DFT results

LiBa2IO6 (Fm-3m) by r²SCAN -> calculated density 6.10 g/cm3, formation energy ΔE_cp relative to the most competing phases -43 meV atom⁻¹, cohesion energy 4.42 eV/atom
Mn2ZrW2I14 (C2) by r²SCAN+U+rVV10 -> calculated density 5.56 g/cm3
RbTaSe3 (Cmc21) by r²SCAN+rVV10 -> volume per atom 28.4 A^3/atom
Eu1 K1 O2 (R-3m) by the Hubbard-I limit (on PBEsol, with multiplets scaled to measurement) -> f-ion valence in the Hubbard-I approximation 3, energy cost of promoting an electron from the occupied bands into the f states within Hubbard-I 3.2 eV
B2 Ni1 Sc1 (Pnma) by GGA-PBE -> volume per atom 10.3 A^3/atom
Re2OBr4Cl2 (C2/m) by r²SCAN+rVV10 -> magnetization M 0.00 Bohr magnetons per atom
Eu1 Os3 Si3 (I4/mmm) by r²SCAN -> highest magnetic moment on any atom 6.62 Bohr magnetons, saturation magnetic polarisation J_s 0.68 T, unsigned degree of spin polarisation at E_F 36 %, energy of the lowest non-ferromagnetic order relative to the ferromagnetic state 19 meV per magnetic atom
C2 Cu1 Mn6 Zn1 (Fm-3m) by r²SCAN -> volume per atom 12.4 A^3/atom